First-principles data

## SnCdTeO6 (P312)
DFT-PBEsol results
average volume per atom: 13 Å3/atom

## PdKCsCl4 (Pmmm), (001) plane strained biaxially by +3%
DFT (LDA) results
strain-induced change in total energy: 5.494 meV per atom
mean in-plane stress (negative in compression): 0.951 GPa

## ZnTe (P63mc), at 2 GPa
DFT-HSE06 results
average volume per atom: 28 Å3/atom
experimental value: ZnTe (F-43m) at ambient pressure: volume 28.08 Å³/atom (diffraction)

## Cr4MnCaSe8 (F-43m)
B3PW91 results
calculated Eg: 1.7 eV

## wurtzite-derived Mg2SbN3 (Cmc21), -0.8% uniaxial strain along [001]
PET-OMat-S (machine-learned potential) results
strain-induced change in total energy: 0.401 meV per atom
axial stress under uniaxial loading (tensile positive): -1.163 GPa

## Pb2ScLiO6 (R3)
r²SCAN+rVV10 results
ΔHf: -1.9 eV/atom

## La3Y2LuSe3S3 (Cm)
HSE12s results
average DOS within approximately ±0.4 eV of the Fermi level: 0.357 states/eV per atom
mixing energy relative to LaYSeS and LaLuSeS in the R3m structure: 0.753 meV per atom

## RuSF (P3m1)
rVV10 results
compression modulus: 57 GPa

## Al2ScSi2 (P-3m1)
RPA@r²SCAN results
ΔHf: -0.3 eV/atom

## scheelite-type MoBaO4, (001) in-plane biaxial strain of +1.5%, no out-of-plane cell relaxation
DFT-HSE06 results
calculated Eg: 5.6 eV
experimental value: unstrained MoBaO4 (scheelite, I41/a): optical gap 4.47 eV (powder, ball-milled 30 min at 850 rpm, crystallite size 27 nm, UV-Vis absorption)

## Ni2Cu2Sn (I4mm)
DFT-PBEsol results
ΔHf: 0.1 eV/atom

## GaCd2AgS4 (I-42m)
DFT-PBEsol results
compression modulus: 66 GPa

## chalcopyrite CdSiAs2, (100) plane strained biaxially by +2%
DFT-r2SCAN results
wavenumber of the lowest-lying optical phonon at the Brillouin zone centre (negative if imaginary): 52.26 1/cm

## NaCsS (P63/mmc)
PET-OMAD-S (machine-learned potential) results
wavenumber of the lowest-lying optical phonon at the Brillouin zone centre (negative if imaginary): 42.64 1/cm
direction-averaged lattice contribution to the thermal conductivity at room temperature: 0.923 W/mK
lattice contribution to the thermal conductivity normal to the c axis at room temperature: 1.083 W/mK
κL,c(300 K): 0.604 W/mK
isotopically pure lattice thermal conductivity κ_pure at room temperature, averaged over x, y and z: 0.924 W/mK

## ordered Sr0.5Ba0.5Al (Amm2)
DFT-HSE06 results
average volume per atom: 37 Å3/atom

## 3R-InSe, uniaxial strain ∥ [1-100]: -1.5%
HSE06+D3(BJ) results
calculated Eg: 1.3 eV
experimental value: unstrained InSe (γ, R3m): band gap 1.29 eV

## GaBP2 (P-4m2), under uniaxial strain of +1.6% in the [100] direction, other dimensions fixed
GW (G₀W₀@HSE06) results
calculated lowest direct bandgap: 1.625 eV

## ZnIr3 (P4/mmm)
MACE-MPA-0 (machine-learned potential) results
wavenumber of the lowest-lying optical phonon at the Brillouin zone centre (negative if imaginary): 88.57 1/cm

## ordered Cs0.5Na0.5MgAs0.75P0.25 (I4mm), at 2 GPa
DFT-HSE06 results
calculated lowest direct bandgap: 1.710 eV

## 2H-SnS2 (P-3m1), +0.75% shear strain between [1-100] and [0001]
DFT (LDA) results
strain-induced change in total energy: 0.041 meV per atom
tangential stress: 0.086 GPa

## Ag4Sc3Y (Im-3m)
revTPSS results
calculated Eg: 0.0 eV

## InKFr2H2F4 (I4/mmm), in the unit cell of Fr2KBiH2F4
DFT-PBEsol results
wavenumber of the lowest-lying optical phonon at the Brillouin zone centre (negative if imaginary): -29.45 1/cm
average electronic part of the relative permittivity: 2.563
directionally averaged long-wavelength refractive index: 1.601
birefringence (ne − no): 0.028

## Li2NaInCl6 (R3), -0.8% biaxial strain in the (10-10) plane
PET-OMat-S (machine-learned potential) results
strain-induced change in total energy: 0.373 meV per atom
mean in-plane stress (negative in compression): -0.330 GPa

## Ga2InMn2 (Cmmm)
BEEF-vdW results
remark: not the ground state
average volume per atom: 17 Å3/atom